Relaxed structures from a DFT study of B on Bi's site in Bi2Se3 (R-3m)

They can include metastable forms and reference structures, such as a clean host or a free molecule. Learned potentials proposed many of the starting structures, and made any amorphous part.

A periodic cell (BBi19Se30, charge -2), relaxed in r2SCAN+rVV10 with forces of up to 0.18 eV/Å left:
50
Lattice="-10.3616 3.5894 0 -4.1447 -4.7858 -9.76 -6.217 -5.9823 9.76" pbc="T T T"
Bi -8.271 -2.453 -7.856
Bi -12.354 -2.373 -7.862
Se -6.227 -3.655 -6.334
Se -14.465 -3.607 -6.334
Se -10.318 -3.647 -6.333
Se -12.401 0.075 -6.349
Se -16.653 -4.782 -3.566
Se -12.436 -4.807 -3.556
Se -14.528 -1.282 -3.521
Se -10.492 -1.239 -3.478
Se -6.227 -1.248 -3.516
Se -8.257 -4.888 -3.433
Bi -8.282 -2.464 -1.972
Bi -4.182 -2.421 -1.975
Bi -10.423 1.112 -1.952
Bi -6.039 -6.18 -1.856
Bi -18.643 -6.037 -1.945
Bi -10.341 -5.993 -1.924
Bi -12.564 -2.523 -1.95
Bi -14.533 -5.567 -1.832
Se -6.318 -3.552 -0.125
Se -12.34 0.015 -0.113
Se -16.559 -7.171 -0.031
Se -8.295 -7.197 -0.004
Se -12.493 -7.112 -0.016
Se -10.332 -3.622 0.041
Se -4.127 -0.08 -0.01
Se -10.376 3.53 0.037
Se -8.304 -0.09 0.085
Se -14.5 -2.591 0.81
Bi -6.223 -1.405 1.829
Bi -2.052 -1.372 1.811
Bi -10.379 -8.381 1.903
Bi -8.24 -4.8 1.905
Bi -16.442 -4.622 1.924
Bi -12.527 -4.647 1.924
Bi -10.434 -1.183 1.869
B -14.501 -1.609 2.653
Se -4.139 -3.112 3.02
Se -10.37 -5.937 3.407
Se -8.324 -2.42 3.435
Se -14.506 -5.993 3.457
Se -12.715 -2.278 3.547
Se -5.913 -5.893 3.578
Se -8.291 -7.192 6.272
Se -10.371 -3.699 6.254
Se -14.422 -3.599 6.282
Se -6.227 -3.589 6.289
Bi -12.366 -4.745 7.792
Bi -8.355 -4.737 7.81

A periodic cell (BBi19Se30), relaxed in r2SCAN+rVV10:
50
Lattice="-10.3616 3.5894 0 -4.1447 -4.7858 -9.76 -6.217 -5.9823 9.76" pbc="T T T"
Se -4.171 -4.812 -9.712
Bi -8.278 -2.472 -7.815
Bi -12.384 -2.357 -7.787
Se -14.486 -3.558 -6.289
Se -10.335 -3.649 -6.287
Se -6.215 -3.648 -6.3
Se -12.377 0.067 -6.289
Se -16.589 -4.783 -3.471
Se -12.426 -4.795 -3.49
Se -8.285 -4.829 -3.487
Se -14.52 -1.22 -3.502
Se -10.409 -1.197 -3.509
Se -6.228 -1.199 -3.499
Bi -12.434 -2.371 -1.982
Bi -18.641 -5.992 -1.948
Bi -10.361 -5.99 -1.923
Bi -6.223 -5.991 -1.912
Bi -14.498 -5.917 -1.883
Bi -8.26 -2.432 -1.907
Bi -4.167 -2.396 -1.943
Bi -10.426 1.151 -1.92
Se -14.499 -3.636 -0.06
Se -6.247 -3.553 -0.08
Se -12.428 0.019 -0.082
Se -8.287 -7.183 0.014
Se -16.57 -7.129 0.03
Se -12.433 -7.124 0.039
Se -10.333 -3.589 0.034
Se -4.149 -0.038 0.009
Se -8.312 -0.038 0.072
Bi -2.026 -1.266 1.83
Bi -16.466 -4.753 1.86
Bi -12.522 -4.797 1.87
Bi -8.29 -4.701 1.863
Bi -6.273 -1.312 1.874
Bi -10.453 -1.096 1.857
Bi -10.336 -8.359 1.962
B -14.512 -1.183 3.05
Se -5.853 -5.741 3.304
Se -4.147 -2.811 3.3
Se -12.825 -2.165 3.303
Se -10.356 -5.917 3.441
Se -8.382 -2.358 3.445
Se -14.495 -6.012 3.47
Se -8.275 -7.16 6.254
Se -14.471 -3.586 6.275
Se -10.39 -3.639 6.251
Se -6.246 -3.597 6.291
Bi -12.431 -4.771 7.772
Bi -8.327 -4.796 7.807

A periodic cell (BBi37Se57), relaxed in r2SCAN+rVV10:
95
Lattice="-4.1447 9.5717 -9.76 -14.5063 3.5894 0 -4.1447 11.9646 9.76" pbc="T T T"
Se -4.149 9.576 -9.742
Bi -8.299 11.923 -7.83
Bi -16.581 11.968 -7.822
Bi -12.448 11.98 -7.817
Se -4.143 7.167 -6.271
Se -14.506 10.754 -6.275
Se -10.376 10.758 -6.267
Se -6.217 10.769 -6.269
Se -8.302 14.346 -6.311
Se -16.566 14.375 -6.276
Se -12.399 14.412 -6.312
Se -10.376 5.972 -3.497
Se -6.23 5.975 -3.518
Se -16.575 9.563 -3.526
Se -12.434 9.566 -3.513
Se -8.3 9.564 -3.522
Se -4.142 9.572 -3.542
Se -14.504 13.153 -3.531
Se -10.404 13.187 -3.523
Se -6.227 13.174 -3.517
Se -8.292 16.745 -3.475
Se -16.59 16.776 -3.525
Se -12.373 16.799 -3.538
Bi -14.502 8.378 -1.955
Bi -6.219 8.377 -1.981
Bi -16.583 11.95 -1.981
Bi -12.439 11.982 -1.991
Bi -18.666 15.556 -1.984
Bi -10.388 15.562 -2.006
Bi -12.414 19.125 -1.955
Bi -12.447 4.789 -1.921
Bi -8.294 4.791 -1.946
Bi -4.149 4.846 -1.923
Bi -10.358 8.369 -1.949
Bi -8.248 11.932 -1.919
Bi -14.573 15.533 -1.941
Bi -6.221 15.547 -1.931
Bi -8.275 19.145 -1.896
Bi -16.606 19.156 -1.949
Se -4.15 7.154 -0.1
Se -6.245 10.776 -0.106
Se -16.547 14.377 -0.123
Se -10.365 3.595 0.001
Se -6.215 3.637 0.024
Se -2.084 3.637 0.027
Se -12.448 7.189 -0.015
Se -8.28 7.191 -0.032
Se -14.521 10.762 -0.03
Se -10.329 10.752 0.014
Se -12.496 14.336 0.015
Se -8.278 14.318 0.031
Se -18.657 17.928 -0.021
Se -14.56 17.914 0.017
Se -10.367 17.94 0.015
Se -20.736 21.527 0.006
Se -16.585 21.533 0.012
Se -12.455 21.525 0.017
Bi -6.132 5.999 1.84
Bi -16.682 9.583 1.824
Bi -8.254 9.641 1.832
Bi -6.279 13.064 1.821
Bi -14.591 13.229 1.823
Bi -16.56 16.652 1.83
Bi -14.506 6.004 1.947
Bi -10.341 6.015 1.927
Bi -12.467 9.582 1.937
Bi -10.431 13.158 1.941
Bi -8.273 16.723 1.948
Bi -12.417 16.765 1.934
Bi -18.654 20.297 1.939
Bi -14.542 20.322 1.944
Bi -10.359 20.329 1.93
B -4.16 9.566 3.047
Se -5.858 8.59 3.317
Se -16.969 12.179 3.298
Se -18.669 15.114 3.289
Se -10.321 8.416 3.45
Se -8.324 11.964 3.445
Se -14.512 15.549 3.448
Se -14.561 8.424 3.456
Se -12.527 11.986 3.459
Se -10.375 15.545 3.498
Se -6.216 15.471 3.46
Se -16.605 19.058 3.461
Se -12.443 19.138 3.493
Se -14.542 10.787 6.263
Se -10.365 10.769 6.269
Se -6.223 10.773 6.29
Se -8.296 14.305 6.259
Se -16.585 14.354 6.294
Se -12.44 14.35 6.272
Se -18.668 17.915 6.26
Bi -10.344 13.149 7.808
Bi -14.503 13.174 7.848
Bi -6.245 13.157 7.809

A periodic cell (BBi19Se30), relaxed in HSE06:
50
Lattice="-10.3616 3.5894 0 -4.1447 -4.7858 -9.76 -6.217 -5.9823 9.76" pbc="T T T"
Se -4.174 -4.815 -9.71
Bi -8.274 -2.474 -7.83
Bi -12.387 -2.357 -7.813
Se -14.478 -3.557 -6.332
Se -10.342 -3.637 -6.341
Se -6.207 -3.642 -6.346
Se -12.383 0.055 -6.33
Se -14.521 -1.222 -3.453
Se -10.42 -1.189 -3.463
Se -6.227 -1.188 -3.455
Se -16.596 -4.784 -3.428
Se -12.429 -4.791 -3.448
Se -8.281 -4.819 -3.426
Bi -12.437 -2.368 -1.969
Bi -18.644 -5.989 -1.934
Bi -10.36 -5.991 -1.912
Bi -6.229 -5.996 -1.899
Bi -14.503 -5.908 -1.867
Bi -8.258 -2.424 -1.892
Bi -4.178 -2.393 -1.927
Bi -10.424 1.159 -1.909
Se -14.505 -3.654 -0.062
Se -6.263 -3.543 -0.093
Se -12.403 0.038 -0.095
Se -8.286 -7.182 0.015
Se -16.571 -7.125 0.027
Se -12.433 -7.12 0.033
Se -10.328 -3.592 0.034
Se -4.146 -0.043 0.012
Se -8.315 -0.049 0.075
Bi -16.464 -4.765 1.846
Bi -8.294 -4.696 1.845
Bi -2.011 -1.263 1.814
Bi -10.446 -1.092 1.842
Bi -10.331 -8.364 1.944
Bi -12.523 -4.81 1.854
Bi -6.277 -1.317 1.856
B -14.514 -1.188 3.03
Se -5.851 -5.746 3.275
Se -4.148 -2.82 3.264
Se -12.83 -2.166 3.272
Se -14.493 -6.012 3.428
Se -10.35 -5.923 3.389
Se -8.37 -2.36 3.394
Se -8.289 -7.166 6.312
Se -14.464 -3.577 6.321
Se -10.381 -3.649 6.309
Se -6.253 -3.6 6.337
Bi -12.433 -4.765 7.784
Bi -8.326 -4.803 7.823

A periodic cell (BBi19Se30, charge -2), relaxed in HSE06:
50
Lattice="-10.3616 3.5894 0 -4.1447 -4.7858 -9.76 -6.217 -5.9823 9.76" pbc="T T T"
Bi -8.269 -2.441 -7.872
Bi -12.32 -2.348 -7.868
Se -14.446 -3.585 -6.35
Se -10.301 -3.608 -6.362
Se -6.223 -3.621 -6.381
Se -12.412 0.113 -6.385
Se -16.693 -4.798 -3.595
Se -12.44 -4.781 -3.546
Se -14.527 -1.289 -3.492
Se -6.212 -1.253 -3.455
Se -8.267 -4.867 -3.384
Se -10.507 -1.242 -3.437
Bi -12.548 -2.502 -1.99
Bi -18.648 -6.059 -1.942
Bi -10.324 -6.007 -1.905
Bi -14.567 -5.553 -1.9
Bi -8.265 -2.502 -1.928
Bi -4.19 -2.408 -1.941
Bi -10.446 1.091 -1.917
Bi -5.976 -6.268 -1.847
Se -6.327 -3.561 -0.101
Se -12.311 0.016 -0.088
Se -16.57 -7.153 -0.049
Se -8.301 -7.184 -0.034
Se -12.509 -7.1 -0.034
Se -4.131 -0.093 0.004
Se -10.376 3.53 0.043
Se -10.309 -3.621 0.068
Se -8.3 -0.089 0.127
Se -14.489 -2.611 0.777
Bi -6.215 -1.442 1.824
Bi -2.018 -1.383 1.801
Bi -10.405 -8.356 1.861
Bi -8.302 -4.794 1.877
Bi -12.547 -4.638 1.939
Bi -10.375 -1.155 1.875
Bi -16.461 -4.602 1.953
B -14.495 -1.634 2.583
Se -4.125 -3.155 2.95
Se -14.521 -5.98 3.436
Se -10.399 -5.936 3.383
Se -8.312 -2.438 3.424
Se -5.899 -5.884 3.525
Se -12.736 -2.285 3.506
Se -8.305 -7.205 6.341
Se -10.371 -3.722 6.298
Se -14.408 -3.602 6.311
Se -6.245 -3.593 6.33
Bi -12.374 -4.736 7.809
Bi -8.36 -4.732 7.851

A periodic cell (BBi19Se30), relaxed in DD-RSH-CAM:
50
Lattice="-10.3616 3.5894 0 -4.1447 -4.7858 -9.76 -6.217 -5.9823 9.76" pbc="T T T"
Se -4.174 -4.814 -9.71
Bi -8.274 -2.473 -7.824
Bi -12.387 -2.357 -7.806
Se -14.48 -3.557 -6.319
Se -10.341 -3.638 -6.325
Se -6.207 -3.644 -6.331
Se -12.381 0.059 -6.315
Se -12.431 -4.794 -3.465
Se -14.521 -1.224 -3.47
Se -10.42 -1.19 -3.478
Se -6.227 -1.191 -3.47
Se -16.594 -4.784 -3.44
Se -8.28 -4.82 -3.44
Bi -12.437 -2.369 -1.974
Bi -18.645 -5.989 -1.94
Bi -10.361 -5.99 -1.917
Bi -6.227 -5.995 -1.904
Bi -14.502 -5.912 -1.872
Bi -8.261 -2.423 -1.897
Bi -4.178 -2.394 -1.933
Bi -10.421 1.16 -1.914
Se -14.505 -3.649 -0.063
Se -6.26 -3.545 -0.093
Se -12.408 0.034 -0.096
Se -8.287 -7.183 0.013
Se -16.572 -7.127 0.027
Se -12.432 -7.121 0.034
Se -10.328 -3.592 0.033
Se -4.146 -0.041 0.009
Se -8.315 -0.047 0.076
Bi -8.291 -4.7 1.85
Bi -2.015 -1.264 1.818
Bi -10.448 -1.096 1.846
Bi -10.331 -8.364 1.949
Bi -16.466 -4.762 1.851
Bi -12.521 -4.805 1.858
Bi -6.273 -1.316 1.861
B -14.514 -1.187 3.042
Se -5.851 -5.745 3.294
Se -4.147 -2.818 3.282
Se -12.829 -2.165 3.29
Se -14.493 -6.009 3.443
Se -10.35 -5.92 3.405
Se -8.369 -2.359 3.406
Se -8.289 -7.167 6.297
Se -14.466 -3.579 6.306
Se -10.382 -3.648 6.291
Se -6.254 -3.599 6.322
Bi -12.434 -4.766 7.778
Bi -8.325 -4.802 7.817

A periodic cell (BBi19Se30, charge -2), relaxed in DD-RSH-CAM with forces of up to 0.13 eV/Å left:
50
Lattice="-10.3616 3.5894 0 -4.1447 -4.7858 -9.76 -6.217 -5.9823 9.76" pbc="T T T"
Bi -12.35 -2.373 -7.874
Bi -8.266 -2.443 -7.867
Se -10.311 -3.63 -6.366
Se -6.223 -3.647 -6.371
Se -12.404 0.084 -6.379
Se -14.46 -3.598 -6.347
Se -16.659 -4.786 -3.552
Se -12.433 -4.796 -3.535
Se -14.534 -1.286 -3.495
Se -6.222 -1.245 -3.479
Se -8.264 -4.876 -3.381
Se -10.497 -1.247 -3.448
Bi -12.565 -2.514 -1.951
Bi -8.281 -2.461 -1.957
Bi -4.185 -2.417 -1.961
Bi -6.033 -6.195 -1.851
Bi -18.644 -6.033 -1.934
Bi -10.342 -6.002 -1.913
Bi -14.537 -5.579 -1.854
Bi -10.429 1.103 -1.939
Se -6.318 -3.559 -0.129
Se -12.341 0.007 -0.113
Se -16.56 -7.164 -0.037
Se -8.291 -7.193 -0.01
Se -12.499 -7.11 -0.022
Se -10.33 -3.624 0.044
Se -4.129 -0.08 -0.004
Se -10.376 3.53 0.038
Se -8.298 -0.091 0.09
Se -14.498 -2.605 0.796
Bi -6.224 -1.414 1.819
Bi -2.041 -1.384 1.802
Bi -10.382 -8.371 1.885
Bi -8.248 -4.797 1.891
Bi -12.531 -4.654 1.922
Bi -16.44 -4.623 1.928
Bi -10.42 -1.173 1.862
B -14.502 -1.617 2.622
Se -4.138 -3.127 2.99
Se -14.508 -5.988 3.438
Se -10.365 -5.931 3.385
Se -8.319 -2.424 3.412
Se -12.726 -2.277 3.525
Se -5.907 -5.89 3.554
Se -8.298 -7.199 6.314
Se -10.366 -3.692 6.306
Se -14.421 -3.588 6.301
Se -6.234 -3.597 6.314
Bi -12.374 -4.742 7.799
Bi -8.356 -4.742 7.825
